Computed values

[r2SCAN] H4KRb2Tl (Cmmm, #65), at the lattice parameters of CsRb2KH4: calculated VBM–CBM gap = 1.90 eV
[HSE06] Au7Rh (Fm-3m, #225): calculated VBM–CBM gap = 0.00 eV
[mBJ] ordered Mg0.25Zn0.75O (P3m1, #156), ε_[0001] = +0.75%, uniaxial: calculated VBM–CBM gap = 2.97 eV [experiment: Mg0.25Zn0.75O (alloy, wurtzite, P63mc): band gap 3.8 eV (film, 300 K, optical absorption)]
[r2SCAN] cinnabar-type HgSe, at the lattice parameters of CdSe: highest Γ-point phonon frequency of the simulation cell = 219.0 1/cm
[PBE0] Be2HgSSe2 (Cmc21): atomic volume = 19.3 Å3/atom
[SevenNet-l3i5 (machine-learned potential)] Ag2Au2BaCa (P-3m1, #164), at p = 2 GPa: atomic volume = 25.6 Å3/atom
[PBEsol] Ni2Ga2Sn (P-3m1), -1.5% biaxial strain in the (0001) plane (remark: without LO-TO splitting): maximum zone-center phonon frequency (no LO-TO splitting) = 260 1/cm
[r2SCAN] AgSeTl (Pnma, #62): atomic volume = 24.8 Å3/atom [experiment: volume 25.11 Å³/atom (diffraction)]
[PBEsol] YScCu2Ga2 (P-3m1), at 3 GPa: atomic volume = 16.8 Å3/atom
[SevenNet-l3i5 (machine-learned potential)] GaRhRuZr (F-43m, #216) (remark: without LO-TO splitting): maximum zone-center phonon frequency (no LO-TO splitting) = 178 1/cm
[PET-OMat-S (machine-learned potential)] ordered Hg0.2Zn0.8Te (R3m, #160): elastic stiffness coefficient c44 = 16.24 GPa, Poisson's ratio (Voigt–Reuss–Hill average) = 0.301, longitudinal sound velocity v_l (polycrystalline) = 3.299 km/s, v_t (polycrystal) = 1.760 km/s, Debye temperature from elastic constants = 186.4 K
[r2SCAN] CsBrF2 (R-3m), -1.5% biaxial strain in the (0001) plane: strain energy per atom = 1.042 meV per atom, mean in-plane stress σ_∥ (positive = tensile) = -0.482 GPa
[r2SCAN] Sc2SnSb (R-3m), on the lattice of Sc2SnAs: lowest Γ-point phonon frequency excluding acoustic modes (imaginary reported as negative) = 121.9 1/cm
[r2SCAN] Heusler Pd2ScSn, ε_[001] = +1%, uniaxial: (ρλ)_ab = 14.27 10⁻¹⁶ Ω m², product of resistivity and electron mean free path along the c direction = 13.84 10⁻¹⁶ Ω m², strain energy per atom = 0.239 meV per atom, stress along the uniaxial loading direction (positive for tension) = 0.434 GPa
[AM05] Al6As5Sb (Cm, #8) (remark: doubtful: it includes the strain energy of another functional's geometry): ΔH_f = -0.10 eV/atom
[PBEsol] BaNi2Si2Sr (P4mm, #99): lowest Γ-point phonon frequency excluding acoustic modes (imaginary reported as negative) = 70.70 1/cm, phonon-limited basal-plane resistivity at 300 K = 26.60 uOhm cm, phonon resistivity ρ_ph parallel to c at T = 300 K = 59.28 uOhm cm, λ_e-ph = 0.375, conduction-electron mean free path at 300 K = 5.536 nm
[r2SCAN+rVV10] Hf2RuZn (P4/mmm, #123): D(E) averaged from about 0.2 eV below to about 0.2 eV above E_F = 0.286 states/eV per atom, Fermi-surface average of v_F = 4.090 10⁵ m/s
[MACE-MPA-0 (machine-learned potential)] CuOSeY (P4/nmm, #129): elastic stiffness coefficient c44 = 11.04 GPa, Poisson's ratio (Voigt–Reuss–Hill average) = 0.336, longitudinal sound velocity v_l (polycrystalline) = 4.065 km/s, v_t (polycrystal) = 2.022 km/s, Debye temperature from elastic constants = 263.0 K
[PBEsol] Cu7Ir (Fm-3m, #225): ΔH_f = 0.04 eV/atom
[PBEsol] ordered HgS0.25Te0.75 (P3m1, #156): elastic stiffness coefficient c44 = 11.24 GPa, Poisson's ratio (Voigt–Reuss–Hill average) = 0.365, longitudinal sound velocity v_l (polycrystalline) = 2.793 km/s, v_t (polycrystal) = 1.286 km/s, Debye temperature from elastic constants = 135.7 K
[WC] AgPS (Pnma, #62), at p = 1.5 GPa: D(E) averaged from about 0.4 eV below to about 0.4 eV above E_F = 0.073 states/eV per atom
[B3LYP] Li2GeSe3 (Imm2) (remark: without LO-TO splitting): maximum zone-center phonon frequency (no LO-TO splitting) = 341 1/cm
[HSE06] Ge2Rh2Sr (I4/mmm, #139): D(E) averaged from about 0.2 eV below to about 0.2 eV above E_F = 0.226 states/eV per atom
[r2SCAN] Mg2SnO4 (Cmc21), at 5 GPa: static relative permittivity = 14.0 [experiment: Mg2SnO4 (alloy, Fd-3m) at ambient pressure: static permittivity 7.6 (microwave cavity)]
[HSE06] Sb2SnSrZn (Cmc21, #36): calculated VBM–CBM gap = 0.00 eV
[LDA] AlAuLa (P-62m, #189): D(E) averaged from about 0.2 eV below to about 0.2 eV above E_F = 0.494 states/eV per atom
[HSE06+D3(BJ)] Ga2O11Si3Sn (P1, #1): conduction-band effective mass = 0.58 m_0
[PBEsol] CsYIn2Br6 (R3): density = 3.923 g cm⁻³, avg. NN distance r_NN = 2.936 angstrom, lattice parameter a = 8.056 angstrom, c-axis length = 21.03 angstrom, mean shortest distance from Br to any other atom = 2.790 angstrom
[HSE06] BiMg3N (Pm-3m, #221) (remark: doubtful: it includes the strain energy of another functional's geometry): ΔH_f = -0.59 eV/atom
[HSE06] Cs2H2S (I4/mmm, #139): ΔH_f = -0.65 eV/atom
[PBEsol] Cu5In (P-62m, #189): atomic volume = 12.8 Å3/atom
[optB88-vdW] IrTa7 (Pm-3, #200): D(E) averaged from about 0.2 eV below to about 0.2 eV above E_F = 0.873 states/eV per atom